Calculated properties

* SrCrF6 (P312, No. 149): PBEsol+U (remark: without LO-TO splitting) highest Γ-point phonon frequency 605 cm-1
* La2GaSi2 (P4/mbm, No. 127): HISS (remark: without LO-TO splitting) highest Γ-point phonon frequency 405 cm-1
* NiAgCu3 (Imm2, No. 44): EAM (force field) (remark: without LO-TO splitting) highest Γ-point phonon frequency 257 cm-1
* Ir2RhAl3 (Cmmm), +2% biaxial strain in the (001) plane: r2SCAN (remark: without LO-TO splitting) highest Γ-point phonon frequency 349 cm-1
* BaAlGaSe4 (Ama2, No. 40), ε_[001] = +3%, uniaxial: PBEsol (remark: without LO-TO splitting) highest Γ-point phonon frequency 374 cm-1
* ZrSi2CGe2 (Imm2, No. 44), biaxial ε∥ = -1.5%, (100) plane: r2SCAN (remark: without LO-TO splitting) highest Γ-point phonon frequency 745 cm-1
* Al3BP3As (Pmm2, No. 25), biaxial ε∥ = -1%, (001) plane: PBEsol (remark: without LO-TO splitting) highest Γ-point phonon frequency 649 cm-1
* Au6LiAg (Cmmm, No. 65), ε_[010] = -0.75%, uniaxial: PBEsol (remark: without LO-TO splitting) highest Γ-point phonon frequency 295 cm-1
* Hf2ZrGa3Al6 (Fmmm): HSE06 (remark: without LO-TO splitting) highest Γ-point phonon frequency 336 cm-1
* MgSe2 (R-3m, No. 166), +3.6% (0001) biaxial strain, out-of-plane dimension fixed: AM05 (remark: without LO-TO splitting) highest Γ-point phonon frequency 262 cm-1
* InScGe2O7 (C2, No. 5), in the unit cell of YScGe2O7: PBEsol (remark: without LO-TO splitting) highest Γ-point phonon frequency 941 cm-1
* CdZn5S4Se2 (P3m1), on the lattice of MgZn5S4Se2: r2SCAN (remark: without LO-TO splitting) highest Γ-point phonon frequency 344 cm-1
* Cs2La2SSe3 (P3m1, No. 156): PBEsol (remark: without LO-TO splitting) highest Γ-point phonon frequency 227 cm-1
* Ba2CuO3 (Immm, No. 71): MACE-MPA-0 (machine-learned potential) (remark: without LO-TO splitting) highest Γ-point phonon frequency 440 cm-1
* AgIn2NiBiSb (C2): HSE06 (remark: without LO-TO splitting) highest Γ-point phonon frequency 155 cm-1
* TiZrTa2Si2 (I4mm): r2SCAN (remark: without LO-TO splitting) highest Γ-point phonon frequency 392 cm-1
* zinc-blende GaSb (F-43m), +1.2% shear strain between [001] and [110]: PET-MAD-S 1.6 (machine-learned potential) (remark: without LO-TO splitting) highest Γ-point phonon frequency 223 cm-1 [measured: unstrained GaSb (zinc blende, F-43m): highest zone-centre phonon = 225.6 cm⁻¹ (Raman scattering)]
* In2Ga3Al2P7 (R3m): PBEsol (remark: without LO-TO splitting) highest Γ-point phonon frequency 451 cm-1
* Ta4Ru3 (P6/mmm): PBEsol (remark: without LO-TO splitting) highest Γ-point phonon frequency 290 cm-1
* CuAlCOCl4 (P-1, No. 2), ε_[100] = -0.5%, uniaxial: PET-OMat-S+D3(BJ) (machine-learned potential) (remark: without LO-TO splitting) highest Γ-point phonon frequency 2123 cm-1
* ScNbP2 (R-3m, No. 166): MACE-MPA-0 (machine-learned potential) (remark: without LO-TO splitting) highest Γ-point phonon frequency 350 cm-1
* ordered Zr0.5Ti0.5Te2 (P2/m, No. 10), strained +3.6% in shear between [010] and [100]: HSE06+D3(BJ) (remark: without LO-TO splitting) highest Γ-point phonon frequency 284 cm-1
* Cs2SrF4 (I4/mmm, No. 139), biaxial ε∥ = +0.5%, (001) plane: PBEsol+D3(BJ) (remark: without LO-TO splitting) highest Γ-point phonon frequency 425 cm-1
* As4O2S2TeSe (Cm, No. 8): r2SCAN+D3(BJ) (remark: without LO-TO splitting) highest Γ-point phonon frequency 657 cm-1